First-principles data

Q: What does WC give for trigonal Ga2AlSbN2As2 (space group P3m1)?
A: The volume is 17.4 A^3/atom.

In the lab, unstrained YFeO3 (Pnma) shows a volume of 11.19 Å³/atom (diffraction).
Task: estimate the DFT (r2SCAN) result for YFeO3 (space group P63/mmc) (+4.5% biaxial strain in the (0001) plane) (remark: not the ground state).
Answer: volume 13.1 A^3/atom

Q: What does GFN1-xTB (tight binding) give for WTiSe4 (space group P-6m2) (remark: doubtful: it relaxed to a cell whose proportions differ from the given one's by over 8%)?
A: The volume is 18.8 A^3/atom.

Q: What does SevenNet-l3i5 (machine-learned potential) give for trigonal GaAl2Sb2As (space group P3m1)?
A: The volume is 28.2 A^3/atom.

Q: What does r²SCAN+D3(BJ)-ATM give for hexagonal AlS (space group P63mc)?
A: The volume is 21.9 A^3/atom.

Q: What does DFT (r2SCAN) give for trigonal InGa3Al2As6 (space group P3m1)?
A: The volume is 23.7 A^3/atom.

Q: What does DFT-PBE give for rhombohedral LaCuNCl (space group R3m) (at 3 GPa)?
A: The volume is 22.4 A^3/atom.

Q: What does PBE+D3(BJ) give for monoclinic InB5N5P (space group Cm)?
A: The volume is 12.5 A^3/atom.

Q: What does DFT (r2SCAN) give for trigonal CdHgTe2 (space group P3m1)?
A: The volume is 35.3 A^3/atom.

Task: estimate the PBE+U result for Li3FeO3 (space group Pnma).
Answer: volume 10.2 A^3/atom

Experimentally, Ta2O5 (Pmmm) has a volume of 12.73 Å³/atom (diffraction).
Q: What does DFT (LDA) give for monoclinic Ta2O5 (space group C2/m) (input structure in space group C2/m)?
A: The volume is 13.1 A^3/atom.

Task: estimate the GFN1-xTB (tight binding) result for W4Se7Te (space group P3m1).
Answer: volume 18.9 A^3/atom

Task: estimate the DFT-PBE result for AgCu3Ni2Sn2 (space group Amm2) (at 16 GPa).
Answer: volume 13.4 A^3/atom

As measured, MgTiO3 (R-3) has a volume of 10.25 Å³/atom (diffraction).
Q: What does MACE-MPA-0 (machine-learned potential) give for orthorhombic perovskite MgTiO3 (space group Pnma)?
A: The volume is 10.1 A^3/atom.

In experiments on SiC (R3m), the volume is 10.36 Å³/atom (diffraction).
Task: estimate the PBE+D3(BJ) result for 4H-SiC (initially P63mc, polymorph 1).
Answer: volume 10.3 A^3/atom

In experiments on Sr2ZnMoO6 (I4/m) at ambient pressure, the volume is 12.46 Å³/atom (diffraction).
Q: What does DFT-PBE give for cubic double perovskite Sr2ZnMoO6 (at 5 GPa)?
A: The volume is 12.5 A^3/atom.

When unstrained TbH2 (Fm-3m) is measured, the volume is 12.03 Å³/atom (diffraction).
Task: estimate the DFT-PBEsol result for cubic TbH2 ((111) biaxial strain, ε = -0.75%) (remark: not the ground state).
Answer: volume 11.4 A^3/atom

Task: estimate the DFT-PBEsol result for trigonal TiSi3O8 (space group P3m1) ((10-10) biaxial strain, ε = +3%).
Answer: volume 19.2 A^3/atom

Task: estimate the DFT (r2SCAN) result for fcc CoH.
Answer: volume 6.3 A^3/atom

Task: estimate the r²SCAN+rVV10 result for trigonal In3GaSe3S (space group P3m1) (at 2 GPa).
Answer: volume 25.9 A^3/atom

Q: What does PET-MAD-S 1.6 (machine-learned potential) give for rhombohedral PbMgSSe (space group R3m) (at 2 GPa)?
A: The volume is 26.5 A^3/atom.

Task: estimate the SevenNet-0 (machine-learned potential) result for rhombohedral Co5Pd (space group R32) (uniaxially strained by -3% along [1-100]).
Answer: volume 11.7 A^3/atom

Measurements on Mn3GaN (Pm-3m) find a volume of 11.85 Å³/atom (diffraction).
Q: What does LAK give for cubic Mn3GaN (space group Pm-3m) (remark: doubtful)?
A: The volume is 13.8 A^3/atom.

Q: What does DFT (LDA) give for tetragonal CoNi2Sn6 (space group I4/mmm) ((001) biaxial strain, ε = -0.8%)?
A: The volume is 19.0 A^3/atom.